Computed values

K1 O4 Rb2 Tc1 (space group I-4, #82), at 10 GPa / PET-OMat-S (machine-learned potential) / volume 16.9 Å³ per atom
Hg3 Se2 Sn1 Te2 (space group Fmm2, #42) / DFT-HSE06 / energy of formation -0.16 eV per atom
Pt4TeS3Se4 (space group Cm) / r2SCAN+D3(BJ) / energy of formation -0.45 eV per atom
Ca1 Mg1 Si3 (space group Pmn2<sub>1</sub>, #31) / OFR2 (remark: doubtful: it includes the strain energy of another functional's geometry) / energy of formation -0.09 eV per atom
Al1 Ga1 N2 (space group P3m1, #156), at 9 GPa / DFT-PBEsol / volume 10.5 Å³ per atom
Al3 Ga1 N4 (space group P-43m, #215), (111) in-plane biaxial strain of -1.5% / B3LYP / computed band gap 5.25 eV [measured: Al0.75Ga0.25N (alloy, wurtzite, P63mc): band gap 5.25 eV (film, 300 K, deep-UV photoluminescence)]
Al1 Ga1 S6 Zn3 (space group R3m, #160) / DFT-PBEsol / shear modulus (Hill average) 28.05 GPa / Young's modulus (Hill average) 74.33 GPa / elastic constant C11 113.7 GPa / elastic constant C12 58.46 GPa / elastic constant C13 44.38 GPa / elastic constant C33 115.0 GPa
La5YAu4Ag2 (space group I4mm) / MACE-MPA-0 (machine-learned potential) / lowest optical phonon at the zone centre (negative if imaginary) 15.72 cm⁻¹
Cd1 Hg1 S4 Zn2 (space group Cm, #8) / Stillinger-Weber (force field) (remark: without LO-TO splitting) / top optical phonon 448 cm⁻¹
Mo1 O6 W1 (space group R3m, #160), ε_[0001] = +1%, uniaxial / DFT-r2SCAN / lowest optical phonon at the zone centre (negative if imaginary) -51.80 cm⁻¹
B2 O6 Pt1 Sr1 (space group R-3, #148), at 8 GPa / DFT-r2SCAN / volume 10.9 Å³ per atom
C1 Si7 (space group Amm2, #38), in the unit cell of Ge<sub>7</sub>C / SG4 / density of states within about 0.2 eV of the Fermi level 0.093 states/eV per atom
C4 Si3 Ti1 (space group P3m1, #156) / DFT (LDA) / mean electron mass 0.99 electron masses
Lu4S2TeSeH4 (space group C2/m) / DFT-PBEsol / static permittivity 16.9
NbRuO4 (space group Cmmm) / DFT-PBEsol / energy of formation -1.87 eV per atom
Ir1 Sc1 Si3 (space group I4mm, #107) / DFT-r2SCAN / energy of formation -0.66 eV per atom